Q: What does DFT (r2SCAN) give for cubic TaRe [No. 221]?
A: The net magnetic moment is 0.00 μB/atom.

Task: estimate the DFT (r2SCAN) result for monoclinic Al2Sn2O5 [No. 13].
Answer: theoretical band gap 2.66 eV

Q: What does r2SCAN+rVV10 give for the (001) surface plane of monoclinic Cr2Se2S [No. 15]?
A: The surface energy is 0.35 J/m2.

Q: What does PBEsol+DMFT at 600 K, paramagnetic give for tetragonal Ti4V4N7 [No. 139] (double counting: following, bands: pbesol, kelvin: 600)?
A: The paramagnet's gap by DMFT is 0.0 eV.

Task: estimate the DFT (r2SCAN) result for In2HfO5 [Cmcm].
Answer: formation energy -2.51 eV/atom

Q: What does r2SCAN+rVV10 give for C8HS [P1]?
A: The formation energy is 0.00 eV/atom.

Q: What does DFT (r2SCAN) give for CaZrSe3 [P21/m]?
A: The density is 4.54 g/cm³, the energy above competing phases is 57 meV/atom, the cohesive energy is 4.89 eV/atom and the states at Fermi level is 0.08 per eV per atom.

Q: What does r2SCAN+U+rVV10 give for triclinic NiCr2ZrO6 [No. 2]?
A: The density is 5.44 g/cm³ and the energy above competing phases is 54 meV/atom.

Task: estimate the r2SCAN+rVV10 result for triclinic TaVSbTe6 [No. 2].
Answer: volume 30.0 Å³/atom

Task: estimate the r2SCAN+U+rVV10 result for Rb7Mn2I11 [Cc].
Answer: formation energy -1.43 eV/atom

Q: What does DFT (r2SCAN) give for the (001) surface of Ni5Zn [Pmmn]?
A: The surface energy is 2.00 J/m2.

Q: What does DFT (PBEsol) give for orthorhombic MoCrC2 [No. 25]?
A: The density is 7.80 g/cm³, the energy above competing phases is 94 meV/atom and the states at Fermi level is 0.28 per eV per atom.

Q: What does DFT (r2SCAN) give for orthorhombic ZrTaN3 [No. 73]?
A: The density is 8.49 g/cm³ and the cohesive energy is 7.14 eV/atom.

Task: estimate the DFT (r2SCAN) result for the (10-2) surface of InAl4N5 [P21].
Answer: surface energy 2.23 J/m2

Q: What does r2SCAN+rVV10 give for SbTe3 [Cmcm]?
A: The net magnetic moment is 0.00 μB/atom.

Q: What does DFT (r2SCAN) give for Mg19SbC2ON7S2 [P63/mmc]?
A: The volume is 14.3 Å³/atom.

Task: estimate the hybrid DFT (HSE06) result for PbMgCd4O2(OH)6F4 [Pm].
Answer: theoretical least direct gap 2.31 eV and theoretical band gap with spin-orbit coupling 2.33 eV

Task: estimate the DFT (r2SCAN) result for orthorhombic ZrGa2 [No. 74] (no spin).
Answer: volume 17.4 Å³/atom
In the lab, ZrGa2 (Cmmm) shows a volume of 17.69 Å³/atom (diffraction).

Q: What does DFT (r2SCAN) give for the (101) surface plane of tetragonal Fe5B3 [No. 140]?
A: The surface energy is 2.80 J/m2.

Task: estimate the r2SCAN+rVV10 result for rhombohedral CrTeI [No. 160].
Answer: shear modulus 15 GPa and Young's modulus 39 GPa

Q: What does r2SCAN+rVV10 give for Zr2P4O11F6 [C2/m]?
A: The formation energy is -3.01 eV/atom.

Q: What does a learned potential, on a structure that the potential relaxed and DFT didn't give for orthorhombic Bi2SbSe5 [No. 55]?
A: The volume by a learned potential, on a structure that it relaxed and DFT didn't is 29.62 Å³ per atom, the formation energy by a learned potential, on a structure that it relaxed and DFT didn't is -0.239 eV per atom and the energy above rivals by a learned potential, on a structure that it relaxed and DFT didn't is 49 meV per atom.

Task: estimate the DFT (r2SCAN) result for hexagonal Zr2Nb6Mn9Be2 [No. 187].
Answer: formation energy -0.06 eV/atom

Q: What does r2SCAN+U fit to orders give for wurtzite CoO [P63mc]?
A: The Curie-Weiss temperature by the fit to orders is -343 K.
In the lab, CoO (MgO type, Fm-3m) shows a Curie-Weiss temperature of -330 K.